PET-OMAD-S (machine-learned potential) predicts that AgLa2Si (Fm-3m) has a Hill shear modulus of 11.10 GPa, an aggregate Young's modulus Y (VRH) of 31.47 GPa, an elastic tensor component C11 of 69.47 GPa, an elastic tensor component C12 of 60.14 GPa, an elastic tensor component C44 of 19.59 GPa and a Poisson's ratio (Voigt–Reuss–Hill average) of 0.417. DFT (PBEsol) gives BaGeN2 (P4/nmm) a B_0 of 111 GPa. Measurements on BeLiP (P4/nmm) find a volume of 13.15 Å³/atom (diffraction). r2SCAN meta-GGA predicts that BeLiP (R-3m) has an average volume per atom of 13.3 Å³/atom. RPA@r²SCAN gives IrGe2 (P6/mmm) an energy relative to the Fm-3m phase of 818.4 meV/atom. r2SCAN meta-GGA gives CuAl (Cm) an e-ph coupling constant of 0.199 and an electronic mean free path ℓ at 300 K of 22.74 nm. PET-OMat-S (machine-learned potential) gives MgCd2HgTe4 (Pm) an average volume per atom of 36.0 Å³/atom. r2SCAN meta-GGA predicts that InGa3P3As (Amm2) (+0.5% uniaxial strain along [001]) has a lowest q = 0 optical phonon frequency ν_opt (minus sign if imaginary) of 61.59 cm^-1. r2SCAN meta-GGA predicts that TiAg (P-3m1) (2 + 2 superlattice) has a c-axis resistivity scaling figure of merit (ρ_0λ) of 16.48 10⁻¹⁶ Ω m².